{"compound": "Mg2LiY", "space_group": "P4/mmm", "system": "(3+3) SL", "method": "r²SCAN", "computed energy gap [eV]": 0.00}
{"compound": "HfTiI5Br", "space_group": "Cm", "system": "1 + 1 superlattice", "method": "TM", "computed energy gap [eV]": 0.00}
{"compound": "Zr2TaVN2", "space_group": "P4mm", "method": "HLE17", "computed energy gap [eV]": 0.00}
{"compound": "chalcopyrite CuBS2", "method": "evGW0@PBEsol", "computed energy gap [eV]": 2.50, "measured": "band gap 3.61 eV (powder, UV-Vis diffuse reflectance)"}
{"compound": "LaPd2SbAs", "space_group": "P4/nmm", "method": "OFR2", "computed energy gap [eV]": 0.00}
{"compound": "Fe3CuSb4Te4", "space_group": "Pm", "method": "HSE", "remark": "not the ground state", "computed energy gap [eV]": 0.00}
{"compound": "ordered In0.5Ga0.5P", "space_group": "Cmmm", "system": "(1+1) SL", "method": "DFT-LDA", "computed energy gap [eV]": 0.78, "measured": "In0.5Ga0.5P (alloy, F-43m): band gap 1.9 eV (298 K, direct, random alloy (disordered Ga/In))"}
{"compound": "ordered CaMgTa0.5Nb0.5N3", "space_group": "C2", "system": "(1+1) SL", "method": "HSE", "computed energy gap [eV]": 2.35}
{"compound": "Hf2CuPd", "space_group": "Pmm2", "system": "(3+3) SL", "method": "HSE", "computed energy gap [eV]": 0.00}
{"compound": "cubic LaAlO3", "space_group": "Pm-3m", "method": "GW (G0W0 from HSE06)", "computed energy gap [eV]": 5.27, "measured": "LaAlO3 (perovskite): band gap 5.6 eV (d-state bandgap)"}
{"compound": "Ti3Te", "space_group": "Cmcm", "method": "HSE", "computed energy gap [eV]": 0.00}
{"compound": "SnAt2", "system": "sheet, two layers, turned 180°, At over At", "method": "HSE", "computed energy gap [eV]": 1.92}